Calculated properties

orthorhombic hafnium monosilicide (HfSi) (Cmmm); PBE; volume 18 A^3/atom; vs experiment: HfSi (Pnma): volume = 16.97 Å³/atom (diffraction)
CsCu4S3 (P4/mmm); PBE; volume 19 A^3/atom
monoclinic Ga6AlInP8 (Pm), -1.6% [010] uniaxial strain; PBE; volume 21 A^3/atom
monoclinic lithium carbonate; PBE; volume 10 A^3/atom; vs experiment: volume = 9.73 Å³/atom (diffraction)
monoclinic ordered HgSe0.4Te0.6 (C2), (001) in-plane biaxial strain of -1.5%; SevenNet-0 (machine-learned potential); volume 34 A^3/atom
tetragonal titanium (Ti) (I4/mmm); PBE; volume 17 A^3/atom; vs experiment: Ti (P63/mmc): volume = 17.66 Å³/atom (diffraction)
monoclinic IrPtS2Te2 (Cm), (001) in-plane biaxial strain of +0.75%; PBE+D3(BJ); volume 20 A^3/atom
tetragonal ordered ZnS0.5Se0.5 (P-4m2), (001) in-plane biaxial strain of +1.5%; CHGNet 0.3.0+D3(BJ) (machine-learned potential); volume 21 A^3/atom
antiperovskite Ca3PbO (Pm-3m); PBEsol; volume 22 A^3/atom; vs experiment: volume = 22.77 Å³/atom (diffraction)
MnNiAsBr (P3m1), at 4 GPa; PBEsol; volume 16 A^3/atom
hexagonal K6MnSe4 (P63mc), ferromagnetic configuration; PBEsol; volume 32 A^3/atom; vs experiment: K6MnSe4 (P63mc): volume = 32.69 Å³/atom (diffraction)
monoclinic Ga4Al4N5P3 (Pm); PBE; volume 14 A^3/atom
tetragonal HfNbCr2Mo4 (P4/mmm); PET-OMat-S (machine-learned potential); volume 16 A^3/atom
tetragonal CoNiIn2 (P4/mmm), (100) in-plane biaxial strain of +1%; LDA; volume 14 A^3/atom
orthorhombic Hf2NbN3 (Cmmm); PET-OMAD-S (machine-learned potential); volume 11 A^3/atom
CuPt-ordered In2PAs (R3m); GFN1-xTB (tight binding); volume 27 A^3/atom
rhombohedral InGaAl2O6 (R3), +1.5% [11-20] uniaxial strain; SevenNet-0+D3(BJ) (machine-learned potential); volume 10 A^3/atom
hexagonal CdBi2 (P6/mmm); LDA; volume 28 A^3/atom
monoclinic In4AlGa3P6As2 (Pm), (001) in-plane biaxial strain of -2.4%; SevenNet-l3i5 (machine-learned potential); volume 24 A^3/atom
AlB2-type ScB2 (P6/mmm); r2SCAN; volume 10 A^3/atom; vs experiment: volume = 10.08 Å³/atom (diffraction)
hexagonal zinc germanium nitride (ZnGeN2) (P-6m2); PBE+D3(BJ); volume 13 A^3/atom; vs experiment: ZnGeN2 (Pna21): volume = 11.40 Å³/atom (diffraction)
tetragonal Sb2AlAs3 (I-4m2); r2SCAN; volume 28 A^3/atom
orthorhombic ordered Cd0.5Zn0.5S (Pmn21); Stillinger-Weber (force field); volume 22 A^3/atom
tetragonal ordered In0.4Ga0.6As (I-4m2), +2.25% [110] uniaxial strain; LDA; volume 25 A^3/atom